trigonal Se (No. 152), ε_biax = +0.8% in the (11-20) plane by HSE06+D3(BJ) => calculated minimum direct band gap 1.700 eV; vs experiment: unstrained Se (P3221): smallest direct gap = 1.95 eV (at an unstated temperature)
tin sulfide (SnS) (No. 62), -1.2% [001] uniaxial strain by optB86b-vdW => total energy per atom referenced to zero strain 0.279 meV per atom, applied uniaxial stress (σ > 0 for tension) -0.294 GPa